| Compound | Space group | Case | Theory | Remark | Result | measured |
|---|---|---|---|---|---|---|
| BaSb$_3$ | P2$_1$/c, No. 14 | -2.4% biaxial strain in the (001) plane | HSE06 | - | distance from Ba to its farthest first-shell neighbor 3.881 Å; lattice strain perpendicular to the (001) planes 2.093 % | - |
| ordered Be$_2$Hf$_{0.25}$Ti$_{0.75}$ | Fmmm, No. 69 | - | PET-MAD-S 1.6 (machine-learned potential) | - | bulk modulus B 113 GPa | - |
| Zr$_6$GaP$_2$ | P$\bar{6}$2m, No. 189 | -1.5% biaxial strain in the (0001) plane | MVS | - | near-Fermi-level density of states (DOS, window half-width ≈ 0.2 eV) 0.278 states/eV per atom | - |
| AgRh$_2$CoAl$_4$ | R$\bar{3}$m, No. 166 | - | r²SCAN | - | calculated bandgap energy 0.0 eV | - |
| Hg$_3$GeO$_4$ | P1, No. 1 | -1.5% biaxial strain in the (100) plane | r2SCAN+rVV10 | - | calculated bandgap energy 2.0 eV | - |
| C$_{28}$H$_{30}$O$_2$S$_2$ | P$\bar{1}$, No. 2 | at 4 GPa | LDA | - | conduction-band effective mass 1.11 m0 | - |
| MgAg2GeSe4 | I-42m | - | r²SCAN | - | V/N 26 Å³ per atom | - |
| TiNb$_5$Ir$_2$ | P$\bar{4}$m2, No. 115 | - | LDA | doubtful: it includes the strain energy of another functional's geometry | ΔH$_f$ -0.5 eV atom⁻¹ | - |
| RbPtF6 | R-3m | - | r²SCAN | doubtful | ΔH$_f$ -1.9 eV atom⁻¹ | - |
| Mg$_2$Ga$_2$O$_2$Se$_3$ | P$\bar{3}$m1, No. 164 | - | rev-vdW-DF2 | without LO-TO splitting | highest-frequency Γ mode without LO–TO splitting 681 1/cm | - |
| Mg$_6$STe$_5$ | P3m1, No. 156 | - | PET-MAD-S 1.6 (machine-learned potential) | - | V/N 32 Å³ per atom | - |
| Mg$_6$BiSbN | F$\bar{4}$3m, No. 216 | - | LAK | - | near-Fermi-level density of states (DOS, window half-width ≈ 0.2 eV) 0.432 states/eV per atom | - |
| Fe$_3$GaAl$_2$ | P4/mmm, No. 123 | - | r²SCAN | doubtful: it relaxed to a cell whose proportions differ from the given one's by over 8% | near-Fermi-level density of states (DOS, window half-width ≈ 0.2 eV) 0.807 states/eV per atom; near-E$_F$ spin polarization -53.31 %; C11 35.59 GPa; C12 254.7 GPa; C13 62.28 GPa; C33 210.9 GPa | - |
| ordered HgSe$_{0.375}$Te$_{0.625}$ | P3m1, No. 156 | - | SevenNet-0 (machine-learned potential) | - | V/N 35 Å³ per atom | - |
| Os$_2$Fe$_4$GaSn | Amm2, No. 38 | - | GGA-PBEsol | - | magnetization M 1.2 μB per atom | - |
| Be2SnPbBi4 | I-4 | - | GGA-PBEsol | - | near-Fermi-level density of states (DOS, window half-width ≈ 0.2 eV) 0.153 states/eV per atom | - |
| Ge3S2Te4 | P3m1 | - | HSE06+D3(BJ) | doubtful: it includes the strain energy of another functional's geometry | ΔH$_f$ 0.0 eV atom⁻¹ | - |
| YAlTa$_2$O$_8$ | I$\bar{4}$, No. 82 | - | TPSS | doubtful | harmonic average of the effective mass of holes over crystal directions 1.876 m0 | - |
| NbC | P$\bar{6}$m2, No. 187 | +0.8% uniaxial strain along [0001] | r²SCAN | - | V/N 12 Å³ per atom | unstrained NbC (Fm-3m): volume 11.16 Å³/atom (diffraction) |
| C$_3$H$_6$N$_{10}$O$_3$ | P1, No. 1 | at 6 GPa | r2SCAN+rVV10 | doubtful | conduction-band effective mass 4.52 m0 | - |
| Li$_2$CP$_2$ | I4/mmm, No. 139 | - | GGA-PBEsol | without LO-TO splitting | highest-frequency Γ mode without LO–TO splitting 1238 1/cm | - |
| NaBrI$_6$ | R$\bar{3}$m, No. 166 | - | PET-OMat-S (machine-learned potential) | - | bulk modulus B 12 GPa | - |
| Na$_5$H$_4$F | R$\bar{3}$m, No. 166 | - | PET-MAD-S 1.6 (machine-learned potential) | without LO-TO splitting | highest-frequency Γ mode without LO–TO splitting 913 1/cm | - |
| YCu3Al2 | Cmmm | - | r²SCAN | - | ΔH$_f$ -0.5 eV atom⁻¹ | - |